DFT results

| compound | symmetry | system | theory | remark | result | observed |
|---|---|---|---|---|---|---|
| Y$_2$PtCd intermetallic | Fm$\bar{3}$m, No. 225 | - | PET-OMAD-S (machine-learned potential) | - | cell volume per atom 22.2 A^3/atom | - |
| Pb2Sn2SeSTe2 | Pm | - | DFT (PBEsol) | - | B$_0$ 46 GPa | - |
| S | Cmme | - | HSE06+D3 | - | longest center-to-vertex distance in the S coordination polyhedron 1.861 Å | - |
| AlBP$_2$ | P3m1, No. 156 | under 10 GPa | DFT (PBEsol) | - | cell volume per atom 14.5 A^3/atom | - |
| YPdIn intermetallic | P$\bar{6}$2m, No. 189 | - | AM05 | - | mean density of states in a window of roughly ±0.2 eV centred on E$_F$ 0.683 states/eV per atom | - |
| SiSe$_2$ | I$\bar{4}$2d, No. 122 | - | DFT (r2SCAN) | - | lattice parameter a 5.887 Å; unit-cell edge length c 9.150 Å; volumetric mass density 3.897 g/cc; ⟨d$_{NN}$⟩ 2.289 Å; shortest Se–X distance (X in the first shell) 2.289 Å; longest center-to-vertex distance in the Se coordination polyhedron 2.289 Å | SiSe2 (Ibam): density 3.65 g/cm³ |
| rock-salt GeC | Fm-3m | - | LAK | - | mean density of states in a window of roughly ±0.2 eV centred on E$_F$ 0.365 states/eV per atom; average electron speed at the Fermi level 6.915 10⁵ m/s | - |
| K$_2$Na$_2$OSe | P4mm, No. 99 | ε$_{biax}$ = -0.8% in the (100) plane | DFT (LDA) | - | cell volume per atom 20.5 A^3/atom | - |
| ilmenite-type ZnGeO$_3$ | R$\bar{3}$, No. 148 | - | HSE03 | - | calculated energy gap 4.18 eV | - |
| SbSBr | C2/m, No. 12 | under 2 GPa | DFT (LDA) | without LO-TO splitting | highest-frequency Γ mode without LO–TO splitting 310 cm^-1 | - |
| magnesium mercury telluride MgHgTe$_2$ | Pmn2$_1$, No. 31 | - | DFT (PBEsol) | - | cell volume per atom 33.9 A^3/atom | - |
| Cs$_2$La$_2$SSe$_3$ | P3m1, No. 156 | ε$_{biax}$ = +0.75% in the (0001) plane | DFT (r2SCAN) | - | cell volume per atom 35.8 A^3/atom | - |
| marcasite-type RuSb$_2$ | - | - | OFR2 | doubtful: the gap is so narrow that the bands may be crossed or inverted | calculated energy gap 0.09 eV | band gap 0.29 eV (marcasite, single crystal, electrical resistivity) |
| TaMo3 | Immm | +4.5% shear strain between [010] and [001] | MVS | - | mean density of states in a window of roughly ±0.2 eV centred on E$_F$ 0.441 states/eV per atom; average electron speed at the Fermi level 7.315 10⁵ m/s | - |
| Ca$_2$PdNiZn intermetallic | Imm2, No. 44 | ε$_{biax}$ = +3% in the (001) plane | DFT (r2SCAN) | - | mean density of states in a window of roughly ±0.2 eV centred on E$_F$ 0.474 states/eV per atom; strain energy 10.53 meV atom⁻¹; average in-plane stress (tensile positive) 2.793 GPa | - |
| barium cadmium indium oxide Ba$_2$CdIn$_2$O$_6$ | C2/m, No. 12 | - | MACE-MPA-0 (machine-learned potential) | - | E$_f$ -1.77 eV atom⁻¹ | - |
| Ga3AlAsP3 | Pm | - | DFT (r2SCAN) | - | lowest ω$_{opt}$(Γ) (< 0 if imaginary) 73.24 cm^-1 | - |
| TaGeP | P4/nmm, No. 129 | - | DFT (PBEsol) | - | mean density of states in a window of roughly ±0.2 eV centred on E$_F$ 0.232 states/eV per atom | - |
| V6PtMg | Pm-3 | - | MACE-MPA-0 (machine-learned potential) | - | lowest ω$_{opt}$(Γ) (< 0 if imaginary) 65.36 cm^-1 | - |
| MnRuPdAl | F-43m | - | WC | not the ground state | mean density of states in a window of roughly ±0.2 eV centred on E$_F$ 0.556 states/eV per atom; average electron speed at the Fermi level 1.711 10⁵ m/s; spin polarization near the Fermi level 84.90 %; highest spin moment of any atom 3.321 Bohr magnetons | - |
| lithium lutetium aluminum oxide Li$_2$LuAlO$_4$ | I$\bar{4}$2m, No. 121 | - | DFT (r2SCAN) | doubtful | hole effective mass m$_h$* harmonically averaged over directions 2.379 m0 | - |
| AlB2-type CrB2 | P6/mmm | +1.5% biaxial strain in the (11-20) plane | hybrid DFT (HSE06) | without LO-TO splitting | highest-frequency Γ mode without LO–TO splitting 927 cm^-1 | - |
| CaScRh$_2$ intermetallic | P4/mmm, No. 123 | - | DFT (r2SCAN) | - | calculated energy gap 0.00 eV | - |
| CsVOBrCl$_3$ | P1, No. 1 | - | DFT (LDA) | - | calculated minimum direct band gap 0.784 eV | - |